Computed values

## tetragonal O2Zr (P42/nmc)
DFT-PBE results
density: 5.905 g/cm³
mean distance to the nearest neighbour: 2.080 Å
lattice constant a: 3.623 Å
lattice constant c: 5.280 Å
mean distance from the Zr site to its 4 nearest neighbours: 2.080 Å
lab value: density = 6.1 g/cm³ (tetragonal, theoretical density), a = 3.592, c = 5.179 Å (diffraction)

## cubic ClFSr (F-43m)
DFT-PBE results
lowest optical phonon at the zone centre (negative if imaginary): 101.0 cm⁻¹

## tetragonal CuGdInO4 (I4mm)
DFT-PBEsol results
largest spin moment on one atom: 6.772 μB

## ordered Hf0.5Ti0.5STe0.25Se0.75, 2D slab, uniaxial strain of +1.5% parallel to the shortest primitive vector, no Poisson relaxation
revPBE results
remark: doubtful
ionization potential: 5.39 eV

## monoclinic CoMn2O6Sr (C2/m)
PBE+U results
formation energy: -2.03 eV per atom

## SiGe (Pnma), +2% uniaxial strain along [010]
PBE0 results
calculated smallest direct gap: 1.317 eV

## hexagonal ordered Ta0.5Nb0.5N (P-6m2), ordered P-6m2 structure with 62% unlike-atom pairs
PET-MAD-S 1.6 (machine-learned potential) results
volume: 10.8 Å³ per atom

## monoclinic GePdRu3Si3 (Pm)
DFT-PBEsol results
formation energy: -0.56 eV per atom

## hexagonal ordered Ta0.5Nb0.5S2 (P-6m2), +2.4% biaxial strain in (0001), no Poisson relaxation
TPSS results
density of states within about 0.2 eV of the Fermi level: 0.909 states/eV per atom

## tetragonal CaCu2O4 (I41/a), (001) biaxial strain, ε = -1.5%
DFT-r2SCAN results
mean electron effective mass: 2.53 electron masses

## rhombohedral Cs4I12SnZr (R-3m)
DFT-PBE results
remark: doubtful
hole mass (harmonic mean over directions): 1.014 m_e

## trigonal ordered WSe0.5Te1.5 (P3m1), (0001) biaxial strain, ε = +3.6%
rVV10 results
energy relative to the unstrained cell: 29.23 meV/atom
mean in-plane stress, positive in tension: 4.898 GPa

## tetragonal ordered Sn0.5Ge0.25Si0.25 (P-4m2), (001) biaxial strain, ε = -1.5%
r2SCAN+rVV10 results
lowest optical phonon at the zone centre (negative if imaginary): 58.86 cm⁻¹

## cubic TeZn, (001) biaxial strain, ε = +2.4%
DFT (LDA) results
volume: 27.2 Å³ per atom
lab value: unstrained TeZn (F-43m): volume = 28.22 Å³/atom (diffraction)

## MoS6TaW, 2D slab
DFT-r2SCAN results
density of states within about 0.2 eV of the Fermi level: 0.274 states/eV per atom

## tetragonal O6SnSr2Ti (P4/mmm), under +2.25% shear between [110] and [001]
DFT-PBE results
mean electron effective mass: 0.40 electron masses

## Zr3InN4 (Pm-3m)
DFT-PBE results
remark: doubtful: it includes the strain energy of another functional's geometry
formation energy: -1.11 eV per atom

## rhombohedral B2O3 (R-3c), (0001) biaxial strain, ε = +1%
PBE0@PBE results
calculated smallest direct gap: 7.529 eV

## Mg2TlAl (F-43m)
MS2 results
density of states within about 0.2 eV of the Fermi level: 0.417 states/eV per atom

## rhombohedral ordered AgTa0.5Nb0.5O3 (R3), (11-20) biaxial strain, ε = +1%
PET-OMAD-S+D3(BJ) (machine-learned potential) results
volume: 11.8 Å³ per atom

## monoclinic CN2Nb2Ta (C2), (100) biaxial strain, ε = +2.4%
PET-OMat-S (machine-learned potential) results
energy relative to the unstrained cell: 21.70 meV/atom
mean in-plane stress, positive in tension: 12.64 GPa

## tetragonal Ba2NbO6Ti (P4/mmm)
MACE-MPA-0 (machine-learned potential) results
formation energy: -3.08 eV per atom

## orthorhombic NbS4V (Cmmm)
DFT-r2SCAN results
remark: doubtful: a missing or small moment may come from starting with too little spin, or none
density of states within about 0.2 eV of the Fermi level: 0.636 states/eV per atom

## Zn2SSe (P3m1), +3% biaxial strain in the (0001) plane, other dimensions held
DFT-PBEsol results
mean distance to the nearest neighbour: 2.393 Å
shortest distance from Zn to its first shell of neighbours: 2.351 Å
longest distance from Zn to its first shell of neighbours: 2.478 Å

## rock-salt HfN (Fm-3m)
DFT (LDA) results
density of states within about 0.2 eV of the Fermi level: 0.295 states/eV per atom
mean Fermi velocity: 11.16 10⁵ m/s
shear modulus (Hill average): 177.8 GPa
Young's modulus (Hill average): 447.6 GPa
elastic constant C11: 691.4 GPa
elastic constant C12: 118.4 GPa
lab value: shear modulus = 141 GPa (isotropic average), Young's modulus = 530 GPa (fcc), C11 = 679 GPa (295 K, neutron scattering), C12 = 119 GPa (295 K, neutron scattering)

## hexagonal AlTi (P-6m2), (0001) biaxial strain, ε = +1%
DFT (LDA) results
remark: without LO-TO splitting
highest zone-center phonon frequency: 350 cm⁻¹

## wurtzite InP (P63mc)
GW (G0W0 from PBE) results
calculated smallest direct gap: 1.143 eV
lab value: InP (P63mc): band gap = 1.42 eV (nanostructure, 300 K, photoluminescence)

## sinoite (N2OSi2), (001) biaxial strain, ε = +3%
DFT-PBEsol results
lattice constant a: 9.199 Å
lattice constant b: 5.686 Å
lattice constant c: 4.813 Å
density: 2.643 g/cm³
mean distance to the nearest neighbour: 1.687 Å
shortest distance from O to its first shell of neighbours: 1.655 Å
lab value: N2OSi2 (Cmc21): a = 8.843, b = 5.473, c = 4.835 Å (on the paper's own axes); unstrained N2OSi2 (orthorhombic, Cmc21): density = 2.81 g/cm³ (theoretical density)

## S2Zr, 2D slab, uniaxial strain of +4.8% in the sheet plane, transverse to the shortest primitive vector
DFT-PBEsol results
lowest optical phonon at the zone centre (negative if imaginary): 139.5 cm⁻¹

## L12 Ni3Si, in the Ni3Ge lattice
revTPSS results
mean Fermi velocity: 1.634 10⁵ m/s
largest spin moment on one atom: 0.000 μB

## orthorhombic GaIn2S3 (Immm), (001) biaxial strain, ε = +0.75%
DFT-PBE results
density of states within about 0.2 eV of the Fermi level: 0.311 states/eV per atom
energy relative to the unstrained cell: 0.573 meV/atom
mean in-plane stress, positive in tension: 0.640 GPa

## tetragonal Bi2SnTe4 (I-4m2)
DFT-PBE results
volume: 36.1 Å³ per atom